{"compound": "BN", "space_group": "Fmm2", "system": "sheet, layer number N = 1", "experiment": "BN (cubic, F-43m): electron affinity = -0.3 eV", "method": "LDA", "CBM depth below vacuum [eV]": 1.6}
{"compound": "Zn3SeTe2", "space_group": "I-4m2", "system": "neutral Se vacancy, 30-atom cell", "method": "HSE06@PBE", "theoretical maximum gap around the Fermi energy [eV]": 2.282, "theoretical HOMO-LUMO energy gap ΔE_HL [eV]": 2.282}
{"compound": "cubic BAs(110) surface", "space_group": "F-43m", "system": "thickness t = 16.9 Å", "experiment": "bulk BAs (zinc blende, F-43m): smallest direct gap = 4.12 eV (300 K, spectroscopic ellipsometry)", "method": "HSE06@PBE", "theoretical smallest valence-to-conduction band gap at the same k-point [eV]": 2.284}
{"compound": "ordered WS0.25Se1.75", "space_group": "Pm", "system": "neutral selenium monovacancy (site 5 of 7), supercell size: 24 atoms, reference: pure elements", "method": "PET-OMat-S (machine-learned potential)", "remark": "doubtful: it includes the strain energy of another functional's geometry", "defect formation energy [eV]": 2.9}
{"compound": "Cd2V2O7", "space_group": "C2/m", "system": "nitrogen-on-oxygen substitution (site 1 of 3), on 1 of 21 sublattice sites", "method": "PBE", "total magnetization of the cell [μ_B]": 1, "largest local spin magnetic moment μ_spin [μ_B]": 0.435}
{"compound": "2H-VS2", "system": "sheet, 4-layer", "method": "PBE+D3(BJ)", "mean distance to the closest neighbouring atom [Å]": 2.347, "thickness between the outermost atoms [Å]": 20.53, "average interlayer distance d [Å]": 5.846}
{"compound": "NbMoS2Se2", "space_group": "P-6m2", "system": "neutral niobium monovacancy, 24-atom host supercell", "method": "optB88-vdW", "electronic density of states near the Fermi level (within about 0.4 eV) [states/eV per atom]": 0.386}
{"compound": "ordered AlP0.4As0.6(11-20) surface", "space_group": "R3m", "system": "thickness t = 5.9 Å", "method": "HSE06", "theoretical smallest valence-to-conduction band gap at the same k-point [eV]": 1.025}
{"compound": "IrPt7", "space_group": "Cmmm", "system": "neutral platinum monovacancy (site 2 of 3), 32-atom simulation cell, Pt-rich chemical potentials", "method": "PBEsol", "defect formation energy [eV]": 1.0}
{"compound": "RbKRhF6", "space_group": "F-43m", "system": "neutral fluorine self-interstitial, 36-atom host supercell", "method": "PBEsol", "largest displacement of a host atom [Å]": 0.551}
{"compound": "bcc Mo(110) surface", "system": "thickness t = 6.6 Å", "experiment": "Mo (bcc, Im-3m): mean surface energy = 2.2 J/m²", "method": "spline MEAM (force field)", "surface energy γ [J m-2]": 2.6}
{"compound": "TiPt2PdSi4", "space_group": "Pm", "system": "antimony-on-silicon substitution (site 1 of 4), 25% Sb substitution", "method": "r²SCAN", "unit-cell edge length a [Å]": 5.633, "lattice constant b [Å]": 3.694, "unit-cell edge length c [Å]": 6.415, "⟨d⟩ from the doped site to its 8 NNs [Å]": 2.793, "change in cell volume per atom [%]": 9.644}
{"compound": "galena (PbS)", "system": "(001) surface, thickness t = 12.0 Å", "experiment": "bulk PbS (rocksalt, Fm-3m): smallest direct gap = 0.41 eV (300 K, direct)", "method": "HSE06", "theoretical smallest valence-to-conduction band gap at the same k-point [eV]": 1.923}
{"compound": "GeSb2Se2Te2", "system": "sheet", "method": "rVV10", "unit-cell edge length a [Å]": 4.184, "thickness between the outermost atoms [Å]": 11.00}
{"compound": "ordered ZnS0.6Se0.4", "space_group": "Cm", "system": "gallium-on-zinc substitution (site 3 of 5), 20% Ga substitution", "method": "PBE", "unit-cell edge length a [Å]": 13.21, "lattice constant b [Å]": 4.074, "unit-cell edge length c [Å]": 9.669, "⟨d⟩ from the doped site to its 4 NNs [Å]": 2.488, "change in cell volume per atom [%]": 5.022}
{"compound": "InSbSe3", "space_group": "R3m", "system": "sheet, 1 layer", "method": "MS2", "remark": "doubtful", "CBM depth below vacuum [eV]": 4.5}